Relaxed structures from a DFT study of interstitial Ag in As2Se3 (C2/m)

They can include metastable forms and reference structures, such as a clean host or a free molecule. Learned potentials proposed many of the starting structures, and made any amorphous part.

A periodic cell (AgAs20Se30, charge +2, net moment 1 μB), relaxed in HSE06:
51
Lattice="-0.8078 0 9.4708 6.8407 -9.333 0.0162 6.8407 9.333 0.0162" pbc="T T T"
Se 4.606 -1.862 0.238
Se 4.977 -5.475 0.271
Se 12.013 0.095 0.329
Se 4.953 1.737 0.289
Se 5.158 5.524 0.329
Ag 6.946 -1.71 1.002
As 9.727 -3.754 1.31
As 9.766 -0.004 1.29
As 2.664 1.843 1.313
As 9.523 3.739 1.339
As 2.399 -1.868 1.385
Se 7.075 -7.418 2.748
Se 7.105 3.65 2.755
Se 7.104 -3.675 2.942
Se 6.927 7.456 2.852
Se 3.33 -0.053 3.13
Se 7.067 -0.058 3.063
Se 3.342 -3.703 3.154
Se 3.493 3.688 3.197
Se 10.386 -1.886 3.348
Se 10.37 1.864 3.269
As 8.122 -5.638 4.103
As 1.145 0.019 4.095
As 7.989 5.57 4.107
As 8.16 1.902 4.152
As 8.192 -1.898 4.304
As 11.72 0.061 5.347
As 4.85 -5.549 5.423
As 4.763 -1.863 5.434
As 4.844 1.816 5.444
As 4.925 5.541 5.367
Se 2.499 -1.862 6.22
Se 2.588 1.916 6.271
Se 9.438 3.694 6.289
Se 9.606 -3.72 6.396
Se 9.586 -0.026 6.394
Se 5.833 -7.388 6.727
Se 5.931 7.46 6.656
Se 5.682 -3.676 6.843
Se 5.846 3.643 6.757
Se 5.669 -0.048 6.863
As 3.172 -3.791 8.127
As 10.57 -1.877 8.09
As 3.143 0.04 8.111
As 10.26 1.908 8.173
As 3.42 3.697 8.188
Se 8.208 -1.877 9.107
Se 7.965 -5.537 9.206
Se 0.875 0.037 9.205
Se 7.98 1.776 9.216
Se 7.735 5.47 9.235

A periodic cell (AgAs20Se30, charge +1), relaxed in DD-RSH-CAM:
51
Lattice="-0.8078 0 9.4708 6.8407 -9.333 0.0162 6.8407 9.333 0.0162" pbc="T T T"
Ag 6.845 -3.731 0.041
Se 4.878 -5.641 0.325
Se 4.879 -1.821 0.327
Se 11.872 0.043 0.302
Se 5.03 1.825 0.286
Se 5.103 5.599 0.325
As 2.594 -1.857 1.343
As 9.565 0.024 1.333
As 2.722 1.845 1.316
As 9.737 -3.732 1.397
As 9.434 3.726 1.359
Se 7.111 -7.419 2.733
Se 7.11 -0.048 2.73
Se 7.022 3.719 2.753
Se 7.023 7.481 2.755
Se 7.115 -3.733 2.855
Se 3.377 -3.734 3.18
Se 10.36 -1.873 3.221
Se 3.397 -0.036 3.209
Se 10.237 1.902 3.228
Se 3.519 3.739 3.204
As 8.133 -5.617 4.123
As 8.132 -1.85 4.122
As 1.162 0.018 4.066
As 8 1.847 4.079
As 8.001 5.6 4.1
As 4.743 -5.614 5.39
As 4.745 -1.853 5.39
As 11.717 0.02 5.44
As 4.877 1.846 5.425
As 4.873 5.6 5.404
Se 9.497 -3.732 6.324
Se 2.515 -1.872 6.282
Se 9.481 -0.036 6.294
Se 2.64 1.903 6.276
Se 9.355 3.738 6.301
Se 5.751 -3.734 6.671
Se 5.852 3.719 6.75
Se 5.854 7.48 6.748
Se 5.766 -7.419 6.775
Se 5.766 -0.048 6.778
As 3.143 -3.737 8.107
As 3.438 3.721 8.142
As 10.281 -1.857 8.159
As 3.31 0.02 8.169
As 10.151 1.844 8.184
Se 7.993 -5.647 9.174
Se 7.996 -1.821 9.174
Se 1.002 0.039 9.202
Se 7.843 1.825 9.217
Se 7.771 5.598 9.182

A periodic cell (AgAs20Se30, net moment 1 μB), relaxed in DD-RSH-CAM:
51
Lattice="-0.8078 0 9.4708 6.8407 -9.333 0.0162 6.8407 9.333 0.0162" pbc="T T T"
Se 4.997 -5.586 0.338
Se 11.888 0.084 0.301
Se 5.056 -1.863 0.449
Se 5.113 5.696 0.351
Se 5.058 1.933 0.482
As 9.641 -3.656 1.34
As 2.722 -1.853 1.293
As 9.626 0.05 1.334
As 9.53 3.773 1.346
As 2.605 1.94 1.448
Se 6.968 7.313 2.398
Se 7 -7.047 2.526
Se 7.122 -3.431 2.587
Se 7.017 3.603 2.587
Se 7.123 0.068 2.72
Se 3.323 -3.73 3.173
Se 10.352 -1.782 3.299
Se 3.334 -0.099 3.252
Se 10.305 1.961 3.26
Se 3.395 3.799 3.267
As 7.918 -5.326 3.922
As 7.855 5.6 3.873
As 8.033 1.921 4.046
As 8.075 -1.737 4.08
As 1.371 -0.966 4.272
Ag 0.633 1.377 4.95
As 11.529 0.029 5.392
As 4.817 5.615 5.409
As 4.799 -5.515 5.453
As 4.9 -1.808 5.518
As 4.933 1.899 5.461
Se 9.42 3.857 6.349
Se 9.473 -3.737 6.387
Se 9.353 0.023 6.366
Se 2.709 -1.775 6.486
Se 2.763 1.909 6.47
Se 5.898 3.775 6.734
Se 5.782 7.529 6.682
Se 5.692 -7.381 6.806
Se 5.86 -3.689 6.804
Se 5.924 0.05 6.788
As 10.244 -1.843 8.176
As 10.082 1.916 8.174
As 3.421 -3.733 8.258
As 3.475 3.755 8.285
As 3.458 0.094 8.359
Se 7.996 -5.53 9.243
Se 7.964 -1.824 9.225
Se 1.107 0.082 9.188
Se 7.855 1.849 9.212
Se 7.939 5.613 9.151

A periodic cell (AgAs20Se30, charge -1), relaxed in DD-RSH-CAM:
51
Lattice="-0.8078 0 9.4708 6.8407 -9.333 0.0162 6.8407 9.333 0.0162" pbc="T T T"
Se 11.787 -0.013 0.216
Se 4.994 5.585 0.225
Se 4.922 -1.808 0.263
Se 4.982 1.919 0.295
Se 4.911 -5.848 0.488
As 2.684 1.836 1.249
As 9.437 3.722 1.308
As 2.644 -1.845 1.392
As 9.675 -3.601 1.508
As 9.543 -0.12 1.485
Se 7.132 7.479 2.742
Se 7.097 -7.45 2.812
Se 7.068 -0.037 2.804
Se 7.017 3.747 2.837
Se 7.08 -3.751 2.898
Se 10.505 -1.873 3.001
Se 3.477 -0.038 3.138
Se 3.464 -3.735 3.162
Se 10.203 1.841 3.326
Se 3.503 3.753 3.261
As 1.267 0.019 4.065
As 8.103 5.593 4.116
As 8.133 -5.619 4.197
As 7.979 1.875 4.175
As 7.728 -1.857 4.353
As 5.341 -1.857 5.194
As 4.65 -5.629 5.275
As 11.444 0.012 5.398
As 4.813 1.847 5.373
As 4.66 5.579 5.361
Se 2.572 1.804 6.18
Se 9.279 3.794 6.215
Se 9.291 -3.759 6.278
Se 9.239 -0.011 6.337
Se 2.369 -1.865 6.45
Se 5.666 -7.458 6.63
Se 5.839 -3.814 6.569
Se 5.755 3.738 6.671
Se 5.606 7.478 6.73
Se 5.784 -0.02 6.769
As 3.057 -3.58 7.976
As 3.221 -0.111 8.03
As 10.115 -1.865 8.115
As 3.331 3.702 8.217
As 10.067 1.847 8.28
Se 7.861 -5.787 9.077
Se 0.981 0.005 9.236
Se 7.785 1.904 9.214
Se 7.777 5.573 9.229
Se 7.833 -1.841 9.288
Ag 5.908 -3.888 9.412

A periodic cell (AgAs20Se30, charge -2, net moment 1 μB), relaxed in DD-RSH-CAM:
51
Lattice="-0.8078 0 9.4708 6.8407 -9.333 0.0162 6.8407 9.333 0.0162" pbc="T T T"
Se 5.172 -1.898 0.05
Se 5.089 -5.494 0.099
Se 11.873 0.2 0.275
Se 5.004 1.668 0.252
Se 4.991 5.35 0.268
As 9.666 -0.073 1.339
As 2.591 1.761 1.265
As 9.286 3.737 1.337
As 9.682 -3.701 1.411
As 2.577 -1.905 1.414
Se 6.972 -3.749 2.55
Se 10.877 -1.885 2.622
Se 7.116 -7.434 2.738
Se 7.081 -0.07 2.735
Se 7.197 3.522 2.746
Se 7.389 7.47 2.894
Se 3.392 3.864 3.169
Se 3.815 -3.736 3.335
Se 3.648 0.005 3.28
Se 10.357 1.752 3.435
As 7.951 -5.589 3.994
As 7.209 -2.005 4.178
As 8.071 1.753 4.163
As 1.554 0.015 4.41
As 8.211 5.737 4.543
Ag 9.844 -2.822 4.742
As 4.674 -2.015 4.941
As 4.479 -5.674 5.073
As 4.801 1.924 5.318
As 5.629 5.692 5.291
As 11.713 -0.043 5.463
Se 2.514 1.942 6.044
Se 2.163 -1.882 6.135
Se 9.213 3.701 6.198
Se 9.446 -0.172 6.297
Se 5.467 -3.763 6.587
Se 5.739 -7.527 6.683
Se 5.662 0.145 6.713
Se 5.79 3.766 6.741
Se 8.821 -3.762 6.865
Se 5.847 7.435 6.911
As 3.448 -3.732 8.069
As 10.008 -1.945 8.065
As 3.208 3.753 8.132
As 3.541 -0.038 8.158
As 10.244 1.954 8.223
Se 7.83 -5.835 9.2
Se 7.861 -1.654 9.207
Se 7.864 2.034 9.211
Se 0.948 -0.142 9.36
Se 7.675 5.6 9.453

A periodic cell (AgAs20Se30, charge -3), relaxed in DD-RSH-CAM:
51
Lattice="-0.8078 0 9.4708 6.8407 -9.333 0.0162 6.8407 9.333 0.0162" pbc="T T T"
Se 5.08 5.56 0.223
Se 4.971 -5.571 0.316
Se 4.914 -1.88 0.266
Se 11.89 0.052 0.431
Se 4.987 1.772 0.37
As 9.557 0.008 1.163
As 9.721 -3.581 1.339
As 2.718 1.853 1.298
As 9.491 3.894 1.302
As 2.642 -2.031 1.366
Se 7.321 -3.649 2.72
Se 6.905 3.757 2.712
Se 7.082 -0.021 2.783
Se 6.98 7.455 2.821
Se 7.168 -7.442 2.937
Se 3.309 -3.783 3
Se 10.155 1.975 3.055
Se 10.44 -1.792 3.179
Se 3.461 -0.108 3.241
Se 3.66 3.699 3.193
As 7.983 1.922 4.017
As 8.223 -1.821 4.072
As 8.361 -5.659 4.221
As 1.287 -0.048 4.167
As 7.4 5.557 4.291
Ag 5.495 -4.235 4.437
As 4.776 -6.559 5.245
As 5.062 5.583 5.2
As 4.78 1.899 5.307
As 4.835 -1.659 5.564
As 11.934 0.328 5.56
Se 2.506 1.92 6.148
Se 9.668 -0.028 6.231
Se 2.559 -1.884 6.296
Se 9.579 3.57 6.279
Se 9.169 -3.696 6.56
Se 5.761 3.708 6.615
Se 5.738 0.216 6.842
Se 5.852 7.151 6.847
Se 5.764 -3.398 6.983
Se 6.055 -7.477 7.176
As 10.326 -1.968 7.942
As 3.425 -3.738 7.989
As 3.208 3.901 8.06
As 3.277 0.009 8.325
As 10.265 1.86 8.29
Se 7.91 1.729 9.014
Se 7.769 5.652 9.145
Se 0.978 0.1 9.216
Se 7.878 -5.574 9.299
Se 7.904 -1.874 9.263

A periodic cell (AgAs20Se30, charge +2, net moment 1 μB), relaxed in DD-RSH-CAM:
51
Lattice="-0.8078 0 9.4708 6.8407 -9.333 0.0162 6.8407 9.333 0.0162" pbc="T T T"
Se 4.585 -1.857 0.228
Se 4.981 -5.483 0.27
Se 12.021 0.102 0.33
Se 4.955 1.743 0.286
Se 5.168 5.518 0.329
Ag 6.943 -1.706 1.003
As 9.723 -3.753 1.313
As 9.767 -0.008 1.293
As 2.66 1.842 1.315
As 9.521 3.736 1.342
As 2.38 -1.871 1.378
Se 7.083 -7.416 2.747
Se 7.113 3.645 2.757
Se 7.111 -3.683 2.949
Se 6.919 7.455 2.856
Se 3.334 -0.056 3.13
Se 7.073 -0.046 3.078
Se 3.344 -3.703 3.158
Se 3.504 3.686 3.2
Se 10.383 1.867 3.269
Se 10.395 -1.886 3.355
As 8.128 -5.638 4.119
As 1.148 0.018 4.106
As 7.987 5.569 4.118
As 8.17 1.904 4.172
As 8.193 -1.897 4.32
As 11.721 0.061 5.334
As 4.846 -5.55 5.413
As 4.761 -1.863 5.424
As 4.838 1.817 5.433
As 4.931 5.543 5.354
Se 2.49 -1.862 6.213
Se 2.578 1.924 6.261
Se 9.43 3.686 6.279
Se 9.606 -3.717 6.388
Se 9.584 -0.027 6.389
Se 5.944 7.462 6.647
Se 5.825 -7.386 6.734
Se 5.678 -3.677 6.842
Se 5.839 3.641 6.763
Se 5.662 -0.046 6.865
As 3.173 -3.791 8.121
As 10.581 -1.876 8.094
As 3.142 0.042 8.104
As 10.263 1.909 8.169
As 3.424 3.698 8.184
Se 8.224 -1.879 9.092
Se 7.96 -5.541 9.212
Se 0.863 0.042 9.207
Se 7.976 1.776 9.224
Se 7.719 5.461 9.236
